HSE06 hybrid DFT gives anatase-type stannic oxide (space group I4$_1$/amd) a computed band gap of 2.93 eV. Experimentally, SnO2 (P42/mnm) has a band gap of 3.6 eV (300 K, optical). DFT (PBEsol) predicts that B1 sodium bromide (pressure: 1.5 GPa) has a computed band gap of 4.25 eV. Measurements on NaBr (rock-salt, Fm-3m) at ambient pressure find a band gap of 7.5 eV (approximate). HSE06@PBE predicts that GeSiO4 (space group Cmmm) (-1% uniaxial strain along [100]) has a computed band gap of 5.11 eV. DFT (PBEsol) predicts that Be$_5$Pd (space group F$\bar{4}$3m) (+1% (110) biaxial strain, out-of-plane dimension fixed) has a computed band gap of 0.00 eV. PBEsol+D3 gives InSbSe$_3$ (space group R3m) a computed band gap of 0.34 eV. In experiments on InSbSe3 (Pnma), the band gap is 0.92 eV (optical measurement). DFT (PBEsol) predicts that BaTiS$_3$ (barium titanium sulfide) (space group Pm$\bar{3}$m) has a computed band gap of 0.00 eV. Experimentally, BaTiS3 (hexagonal, P63cm) has a band gap of 0.3 eV (approximate value). HSE06@PBE predicts that In$_4$TeSe$_2$S (space group P3m1) (uniaxially strained by -2.4% along [1$\bar{1}$00]) has a computed band gap of 0.67 eV. HSE06 hybrid DFT gives CaCdGeP2 (space group P63mc) (+2% uniaxial strain along [11-20], other dimensions held) a computed band gap of 0.39 eV. PBE+SOC gives TiGe (space group I$\bar{4}$m2) a computed band gap of 0.00 eV. DFT (PBE) predicts that CuSnO$_2$ (space group Imma) (remark: not the ground state) has a computed band gap of 0.00 eV. DFT (PBE) gives InScSe$_3$ (space group R$\bar{3}$c) a computed band gap of 0.52 eV. r2SCAN meta-GGA predicts that InGaN2 (space group P3m1) has a computed band gap of 0.57 eV. Experiment gives In0.5Ga0.5N (alloy, wurtzite, P63mc) a band gap of 1.75 eV (film, 295 K, optical absorption). DFT (PBEsol) predicts that MgAl$_2$ (space group I4/mmm) (pressure: 4 GPa) has a computed band gap of 0.00 eV. GFN1-xTB (tight binding) gives Ge3Si8C (space group Cm) (-3% uniaxial strain along [100]) (remark: doubtful: so small a gap may close between the k-points) a computed band gap of 0.05 eV. GW (G0W0@PBE) gives Nowotny–Juza lithium zinc nitride a computed band gap of 1.43 eV. As measured, it has a band gap of 1.98 eV (photoacoustic spectroscopy). HSE06@PBE gives AlGa$_3$O$_6$ (space group Cm) a computed band gap of 4.49 eV. In experiments on Al0.5Ga1.5O3 (alloy, monoclinic beta, C2/m), the band gap is 5.15 eV (film, XPS energy loss onset). HSE06@PBE gives hexagonal GST-147 (space group P$\bar{3}$m1) (remark: doubtful: the step to a band edge, which was taken from another method's bands, may not hold here) a computed band gap of 0.24 eV. As measured, GeSb4Te7 (amorphous) has an optical gap of 0.5 eV (film, optical transmission). PBE+D3(BJ) predicts that Sc2Bi2S3 (space group R-3m) (on the lattice of Sc2Bi2Se3) has a computed band gap of 0.00 eV. DFT (PBE) predicts that a two-dimensional crystal of WMoSe$_4$ (-0.8% in-plane biaxial strain) has a computed band gap of 1.51 eV. DFT (PBE) predicts that Au$_4$InSn (space group C2) ((001) plane strained biaxially by -0.8%) has a computed band gap of 0.00 eV. DFT (PBEsol) predicts that SnSi4C5 (space group Cm) has a computed band gap of 0.95 eV. r²SCAN0 gives Zn$_6$S$_5$Se (space group P3m1) a computed band gap of 3.63 eV. DFT (PBE) gives Ge$_5$SiN$_8$ (space group F$\bar{4}$3m) ((111) plane strained biaxially by +1%) a computed band gap of 1.78 eV. HSE06@PBE predicts that ZrPtS$_4$ (space group P2/m) (uniaxially strained by +1.2% along [010]) has a computed band gap of 1.19 eV.